Simulation summary

1. InGa3As4 (Cm, #8), (100) in-plane biaxial strain of +0.8%: GGA-PBE energy relative to the unstrained cell 1.251 meV/atom, mean in-plane stress, positive in tension 1.039 GPa
2. ZrMoS4 (P-6m2), -0.8% biaxial strain in the (0001) plane: PBE+D3(BJ) theoretical band gap 0.0 eV
3. Ca2TiSnO6 (P4/mmm, #123): GGA-PBEsol (remark: without LO-TO splitting) highest zone-center phonon frequency 836 cm⁻¹
4. TaCoAl10 (R-3, #148): PET-OMat-S (machine-learned potential) bulk modulus 101 GPa
5. wurtzite AgI: GGA-PBEsol (remark: doubtful) static dielectric constant 7 [observed: static permittivity 7 (β, wurtzite)]
6. BaCaTi2O6 (P4mm, #99), (001) in-plane biaxial strain of +1.5%: HSEsol theoretical smallest direct gap 3.802 eV
7. Y3Si6N11 (P4bm, #100), at p = 1.5 GPa: GGA-PBE volume 12 Å³ per atom
8. Sr2SeSO6 (Pm, #6): GGA-PBEsol mean distance from the Sr site to its 9 nearest neighbours 2.703 Å
9. W6GaAl (Pm-3, #200), +2.4% uniaxial strain parallel to [110]: PET-MAD-S 1.6 (machine-learned potential) volume 16 Å³ per atom
10. Ba2ScTaO6 (Amm2): SevenNet-0 (machine-learned potential) (remark: without LO-TO splitting) highest zone-center phonon frequency 712 cm⁻¹
11. GeSe (P63mc, #186): rVV10 volume 30 Å³ per atom [observed: GeSe (Pnma): volume 22.57 Å³/atom (diffraction)]
12. TiCrO4 (Pmn21): HSE largest spin moment on one atom 1.736 μB
13. Ti2ZrSe6, atomically thin sheet: r²SCAN density of states at the Fermi level 0.212 states/eV per atom
14. YSc2InN4 (Pmm2, #25), (001) in-plane biaxial strain of +1.6%: HSEsol theoretical band gap 1.7 eV
15. SnSiGe2 (P3m1), -2.4% uniaxial strain along [11-20]: GGA-PBE energy relative to the unstrained cell 4.512 meV/atom, uniaxial stress, positive in tension -2.267 GPa
16. NiAg9 (P-6m2, #187): MACE-MPA-0 (machine-learned potential) shear modulus (Hill average) 29.50 GPa, Young's modulus (Hill average) 79.31 GPa, elastic constant C11 131.0 GPa, elastic constant C12 74.65 GPa, elastic constant C13 51.57 GPa, elastic constant C33 146.7 GPa
17. GdPdSi3 (P2/m): PBE+U volume 18 Å³ per atom
18. SnSi3 (R3m): RPBE (remark: without LO-TO splitting) highest zone-center phonon frequency 460 cm⁻¹
19. hcp Al (P63/mmc, #194), (0001) in-plane biaxial strain of -0.8%: GGA-PBE (remark: without LO-TO splitting) highest zone-center phonon frequency 313 cm⁻¹
20. Ni3Ag3Sn2 (P-4m2, #115), (110) in-plane biaxial strain of -2%: PET-OMat-S (machine-learned potential) energy relative to the unstrained cell 1.798 meV/atom, mean in-plane stress, positive in tension -0.847 GPa
21. γ-Si3N4 (Fd-3m), +1% biaxial strain in the (001) plane: GGA-PBE (remark: without LO-TO splitting) highest zone-center phonon frequency 919 cm⁻¹ [observed: unstrained Si3N4 (beta, P63/m): highest zone-centre phonon 1045 cm⁻¹ (ceramic, 300 K, micro-Raman)]
22. Mg2SeSO8 (Amm2, #38): GGA-PBEsol mean electron effective mass 0.68 electron masses
23. VZr2NbSi4 (Pmm2): GGA-PBEsol formation energy -0.5 eV per atom
24. La2NiAlO6 (P4/mmm, #123), at p = 5 GPa: SevenNet-0 (machine-learned potential) volume 11 Å³ per atom